trigonal InGaNSb [P3m1, #156] was studied in DFT-PBEsol, where its volume equals 21.4 Å³/atom.
cubic FePd [Pm3̄m, #221] was studied in EAM (force field) (remark: not the ground state; without LO-TO splitting), where its top optical phonon equals 226 cm-1.
Within PET-OMat-S (machine-learned potential), 2H-SiC [P6₃mc, #186] (under biaxial strain of +0.75% in the (0001) plane) is found to have an energy relative to the unstrained cell of 2.115 meV/atom and a mean in-plane stress, positive in tension of 4.235 GPa.
trigonal ordered Sn₀.₁₂₅Si₀.₈₇₅C [P3m1, #156] (uniaxial strain ∥ [0001]: -1%) was studied in HSE06@PBE, where its calculated smallest direct gap equals 3.660 eV.
Within DFT (LDA), rhombohedral GeGa₂Te₄ [R3̄m, #166] (under biaxial strain of +1.6% in the (0001) plane) is found to have a volume of 26.0 Å³/atom.
Within DFT-PBE, W is found to have an elastic constant C44 of 143.2 GPa, a Poisson's ratio (Hill average) of 0.290, a longitudinal speed of sound in a polycrystal of 5.162 km/s, a transverse speed of sound in a polycrystal of 2.807 km/s and an elastic Debye temperature of 368.7 K. Experimentally, W (Im-3m) has a C44 of 160.7 GPa (single crystal, 300 K, adiabatic), a Poisson's ratio of 0.28 (bulk), a longitudinal speed of sound of 5.22 km/s (ultrasonic), a transverse speed of sound of 2840 m/s, or 2.84 km/s (bcc) and a Debye temperature of 388 K (calorimetric).
Within DFT-PBE, alpha-TiPd (uniaxial strain ∥ [010]: +4.5%) is found to have a longest distance from Pd to its first shell of neighbours of 2.925 Å and a mean transverse strain of -1.321 %.
monoclinic ordered Sn₀.₂₅Ge₀.₇₅S [C2/m, #12] (under biaxial strain of -2% in the (001) plane) was studied in DFT-r2SCAN, where its lattice constant a equals 12.62 Å, its lattice constant b equals 3.807 Å, its lattice constant c equals 6.989 Å, its density equals 4.689 g/cm³, its mean distance to the nearest neighbour equals 2.583 Å and its shortest distance from Ge to its first shell of neighbours equals 2.491 Å.
TiVO4 [Imm2] was studied in DFT-PBE, where its energy of formation equals -2.68 eV/atom.
Within DFT (LDA), rhombohedral Pb₃Si₇ [R3m, #160] is found to have a density of states within about 0.2 eV of the Fermi level of 0.069 states/eV per atom.
Within WC, tetragonal Ti₂CoCu [P4/mmm, #123] ([100], [001] shear strain component = +6.75%) (remark: doubtful) is found to have a largest spin moment on one atom of 0.434 μB.
hexagonal ordered W₀.₅Mo₀.₅S₂ [P6̄m2, #187] (under biaxial strain of +1% in the (0001) plane) was studied in DFT-HSE06, where its calculated band gap equals 1.29 eV. In experiments on unstrained W0.5Mo0.5S2 (alloy, P63/mmc), the band gap is 1.4 eV (photoluminescence at ambient conditions).
tetragonal ordered Cd₀.₅Hg₀.₅Te [P4̄m2, #115] was studied in r2SCANh, where its calculated smallest direct gap equals 0.632 eV.
tetragonal YBa₂NbO₆ [P4/mmm, #123] was studied in MACE-MPA-0 (machine-learned potential), where its volume equals 15.9 Å³/atom. As measured, YBa2NbO6 (Fm-3m) has a volume of 14.99 Å³/atom (diffraction).
hexagonal NbWSe₄ [P6̄m2, #187] (under biaxial strain of +3.6% in the (0001) plane) was studied in rev-vdW-DF2, where its density of states within about 0.2 eV of the Fermi level equals 0.514 states/eV per atom, its energy relative to the unstrained cell equals 33.07 meV/atom and its mean in-plane stress, positive in tension equals 6.377 GPa.
Within DFT-PBEsol, TiNb3Li4 [Im-3m] (-3% biaxial strain in the (111) plane, other dimensions held) (remark: without LO-TO splitting) is found to have a top optical phonon of 524 cm-1.